Calculated properties

crystal	space group	case	measured	functional	remark	result
UPt2GaSi	P4/nmm	-	-	PBEsol, Reuss's bound at 300 K	-	Reuss-averaged bulk modulus at room temperature (PBEsol) 159 GPa
LiMn2O4	P-3m1	-	LiMn2O4 (Fd-3m): volume 9.98 Å³/atom (diffraction)	r²SCAN+U	-	average volume per atom 9.7 A^3/atom
Al2SiCN2	Cmc21	-	-	HSE06	-	calculated smallest direct gap 4.94 eV
Mo2CH	P6_3/mmc	spin-unpolarized	-	r2SCAN	-	modulus of rigidity (G) 142 GPa; Young's modulus E 367 GPa
Mn3Ti5O12	P1	-	-	r²SCAN+U	the magnetic order is undecided	largest atomic magnetic moment 4.14 μB; μ0M 0.16 T; energy change from FM to the most stable non-FM ordering -22.1 meV per magnetic atom
terlinguaite (Hg2OCl)	-	-	-	HSE06	-	magnetic moment per atom 0.00 Bohr magnetons per atom
CsB2F7	P-1	-	-	r²SCAN0	-	calculated E_gap 11.51 eV
Mn2Co4GaAs	P4/mmm	transition: Curie	-	PBE force theorem, mean field	-	mean-field Curie temperature from the magnetic force theorem 1146 K
FeCr3S6	I4_1/amd	-	-	r2SCAN	-	largest atomic magnetic moment 3.49 μB; μ0M 0.25 T; energy change from FM to the most stable non-FM ordering -113 meV per magnetic atom
MgVSiO4	Imma	-	-	r²SCAN+U	-	magnetic moment per atom 0.00 Bohr magnetons per atom
YZn2Ga2	I4/mmm	-	-	r2SCAN	-	heat of formation -0.52 eV atom⁻¹
Hg2GeTe4	I-42m	-	-	PBE	-	mass density 6.48 g/cm^3; signed distance to the hull of all other phases (positive above) 93 meV atom⁻¹; crystal binding energy relative to isolated atoms 2.00 eV atom⁻¹; total DOS at the Fermi energy 0.14 per eV per atom
BeMoO4	I-4	-	-	r²SCAN+U	-	magnetic moment per atom 0.00 Bohr magnetons per atom
FeAsO4	P-42_1m	-	-	r²SCAN+U	-	bulk modulus 217 GPa
HgTl2SiPo4	I-42m	-	-	r²SCAN+rVV10	-	mass density 9.25 g/cm^3; signed distance to the hull of all other phases (positive above) 14 meV atom⁻¹; crystal binding energy relative to isolated atoms 2.62 eV atom⁻¹
Ba2NiTeO6	R-3m	-	volume 13.87 Å³/atom (diffraction)	r2SCAN	-	average volume per atom 13.9 A^3/atom
PdPS	P2_1/c	-	-	HSEsol	-	magnetic moment per atom 0.00 Bohr magnetons per atom
K3NaW2Tc2O12	P63/mmc	-	-	r²SCAN+rVV10	-	magnetic moment per atom 0.00 Bohr magnetons per atom
hexagonal Rb3Sb	-	-	-	HSEsol	-	average volume per atom 47.3 A^3/atom
UIrSi	Pnma	-	-	PBE	-	mass density 14.93 g/cm^3; signed distance to the hull of all other phases (positive above) -21 meV atom⁻¹; crystal binding energy relative to isolated atoms 6.76 eV atom⁻¹; total DOS at the Fermi energy 1.07 per eV per atom
GaAlGe2Te2	R3m	-	-	r2SCAN	-	average volume per atom 28.9 A^3/atom
ScRu2Si2	Pbcm	-	-	r2SCAN	-	modulus of rigidity (G) 103.9 GPa; Young's modulus E 265 GPa
Co2TeSe	Pmmn	double counting: fixed, kelvin: 600	-	PBEsol+DMFT at 600 K with a fixed double counting, paramagnetic	-	DMFT spectral gap in the paramagnetic state 0.0 eV; DMFT mass enhancement 2.4; coefficient of the T-linear electronic heat capacity per formula unit in DMFT 21.3 mJ/(mol K²); largest long-lived local moment along one axis in paramagnetic DMFT 0.7 μB; highest DMFT-calculated instantaneous local moment along the quantization axis 1.54 μB
Bi2O2S	Pnma	-	-	r2SCAN	-	r2SCAN-calculated ε_inf 9.55